DFT results

With r2SCAN meta-GGA, we obtain for InAlAsSb (Pmm2) (on the lattice of InAlPSb) a N(E) within ~0.2 eV of E_F of 0.347 states/eV per atom.

With SevenNet-l3i5 (machine-learned potential), we obtain for NbAs (Fm-3m, cubic) a mean atomic volume of 18.2 Å³ per atom. When NbAs (I41md) is measured, the volume is 17.39 Å³/atom (diffraction).

With DFT (PBEsol), we obtain for SrSc2NbO6 (P4/mmm) (at 3 GPa) a mean atomic volume of 12.1 Å³ per atom.

With DFT (PBEsol), we obtain for spinel Y2MgSe4 a computed bandgap energy of 1.22 eV.

Calculations on CdSnAsBi (R3m, rhombohedral) with PET-OMAD-S (machine-learned potential) yield a shear modulus (VRH average) of 11.93 GPa, a Hill Young's modulus E_H of 32.42 GPa, a C11 of 73.59 GPa, a C12 of 37.12 GPa, a C13 of 19.56 GPa and a C33 of 54.42 GPa.

Calculations on RuSi (P6_3/mmc, hexagonal) (NiAs-type input structure) with DFT (PBEsol) yield a N(E) within ~0.2 eV of E_F of 0.517 states/eV per atom, an average band velocity magnitude at E_F of 2.368 10⁵ m/s and a total-energy difference E − E_P213 of 275.8 meV per atom.

With PBEsol+U, we obtain for In6CrO12 (R-3) (remark: doubtful) a conduction-band effective mass of 1.92 mₑ.

With DFT (PBE), we obtain for TiBiFe2O6 (R3, rhombohedral) (-1.5% uniaxial deformation along [11-20]) (remark: doubtful: the cells may differ in a second way, such as a distortion that only some of them made, so their differences needn't come from the stated change) a mean atomic volume of 11.8 Å³ per atom.